Computed values

Within DFT-PBEsol, rhombohedral BTO (R3m) is found to have a cell parameter a of 5.649 Å, a c-axis lattice parameter of 6.945 Å, a crystal density of 6.052 g cm⁻³, a mean distance to the closest neighbouring atom of 2.058 Å and a shortest Ti–X distance (X any atom) of 1.881 Å. Measurements on BaTiO3 (R3m) find a = 5.656, c = 6.951 Å (rhombohedral, hexagonal axes). Measurements on BaTiO3 (phase not stated) find a density of 5.9 g/cm³ (described as isotropic).
Within DFT-r2SCAN, hexagonal scandium monotelluride (P6_3/mmc) (+1% uniaxial strain along [0001]) is found to have a cell parameter a of 4.120 Å, a c-axis lattice parameter of 13.90 Å, a crystal density of 5.607 g cm⁻³, a mean distance to the closest neighbouring atom of 2.926 Å, a min. Te–1NN distance of 2.905 Å and a maximum distance from Te to its first-shell neighbors of 2.988 Å. Experimentally, unstrained ScTe (P63/mmc) has a = 4.097, c = 13.602 Å (293 K, diffraction). Experimentally, unstrained ScTe (hexagonal, P63/mmc) has a density of 5.65 g/cm³ (298 K).
pyrite-type palladium diantimonide was studied in DFT-PBEsol, where its cell parameter a equals 6.464 Å, its crystal density equals 8.608 g cm⁻³ and its mean distance to the closest neighbouring atom equals 2.675 Å. In the lab, it shows a = 6.45 Å (C2 (pyrite type), diffraction) and a density of 8.625 g/cm³ (pyrite, 298 K).
HfSe2 (P21/c) was studied in DFT-PBE, where its cell parameter a equals 6.423 Å, its b equals 6.694 Å, its c-axis lattice parameter equals 6.696 Å, its crystal density equals 7.858 g cm⁻³, its mean distance to the closest neighbouring atom equals 2.669 Å and its angle between the a and c axes of the conventional cell equals 99.00 °. Experiment gives HfSe2 (P-3m1) a density of 7.46 g/cm³.
KFeTi2F11 (C2/m) was studied in PBE+U, where its cell parameter a equals 9.246 Å, its b equals 6.968 Å, its c-axis lattice parameter equals 7.418 Å and its angle between the a and c axes of the conventional cell equals 115.0 °.
Within DFT-PBE, triclinic LiHFePO5 (P-1) (spins ferromagnetic) is found to have a cell parameter a of 5.162 Å, a b of 5.417 Å, a c-axis lattice parameter of 7.423 Å, a crystal density of 3.191 g cm⁻³ and a mean distance to the closest neighbouring atom of 1.526 Å. When LiHFePO5 (P-1) is measured, a = 5.353, b = 7.29, c = 5.119 Å (powder diffraction, on the paper's own axes). When LiHFePO5 (tavorite, P-1) is measured, the density is 3.288 g/cm³.
trigonal Ga3N2P (P3m1) was studied in DFT-PBEsol, where its cell parameter a equals 3.386 Å, its c-axis lattice parameter equals 16.86 Å, its crystal density equals 5.318 g cm⁻³ and its mean distance to the closest neighbouring atom equals 2.030 Å.
Cu5Zn (P-3m1) (-1.2% biaxial strain in the (11-20) plane) was studied in DFT-PBEsol, where its cell parameter a equals 2.538 Å, its c-axis lattice parameter equals 12.30 Å, its crystal density equals 9.164 g cm⁻³, its mean distance to the closest neighbouring atom equals 2.501 Å, its min. Zn–1NN distance equals 2.538 Å and its maximum distance from Zn to its first-shell neighbors equals 2.586 Å.